Computed values

GeSe2 (I-42d), +2.4% biaxial strain in the (001) plane, other dimensions held | rVV10 (remark: doubtful: it relaxed to a cell whose proportions differ from the given one's by over 8%) | calculated direct band gap 1.170 eV; vs experiment: unstrained GeSe2 (P21/c): band gap = 2.5 eV (crystalline)
C14H14N4O6 (P-1), +1.5% uniaxial strain along [100] | HSE06+D3(BJ) | calculated direct band gap 3.575 eV
Pb2 S4 Se1 Zn3 (I-4m2) | DFT-LDA (remark: doubtful: the gap is so narrow that the bands may be crossed or inverted) | calculated direct band gap 0.853 eV
Ag1 Au2 Cs1 Se2 (C2/m), +0.8% biaxial strain in the (001) plane | GGA-PBEsol | calculated direct band gap 1.772 eV
Cu2 S2 Si1 Te1 (Imm2) | GW (G0W0 from HSE06) | calculated direct band gap 1.794 eV
MgSe2 (C2/c) | HSE (remark: doubtful) | calculated direct band gap 0.687 eV
Hf1 Pt1 S6 Sn1 (P3m1), on the lattice of HfSnPtSe6 | evGW0@r²SCAN | calculated direct band gap 2.355 eV
Cd3 Ge1 S3 Te1 (Amm2), -3% biaxial strain in the (001) plane | DD-r²SCANH | calculated direct band gap 2.218 eV
hafnium trisulfide (HfS3) (P21/m), +1% uniaxial strain along [010] | DFT-LDA | calculated direct band gap 1.016 eV; vs experiment: HfS3 (monoclinic ZrSe3-type, P21/m): smallest direct gap = 2.3 eV (nanostructure, UV-vis-NIR absorption)
Cd1 O6 Sn4 Zn1 (Pm), at 5 GPa | HSE | calculated direct band gap 1.771 eV
RbNiO6I (P312) | LC-ωPBE | calculated direct band gap 8.539 eV
Cd1 Pb1 Se1 Te1 (P4/nmm), at 4 GPa | r²SCAN (remark: doubtful: the gap is so narrow that the bands may be crossed or inverted) | calculated direct band gap 1.173 eV
Ag4 Br1 Cl2 I1 (I-4) | HSE | calculated direct band gap 2.582 eV | mh* (harmonic average over directions) 0.776 m_e
H6 Mg1 Sr2 (P-3m1), +1% uniaxial strain along [11-20] | GGA-PBEsol | calculated direct band gap 2.876 eV
F6 Ir1 Y1 (R-3) | LC-ωPBE | calculated direct band gap 10.62 eV
cubic strontium titanate (Pm-3m), +4.5% shear strain between [001] and [110] | r²SCAN | calculated direct band gap 2.434 eV; vs experiment: unstrained SrTiO3 (cubic perovskite, Pm-3m): smallest direct gap = 3.75 eV (Γ-Γ)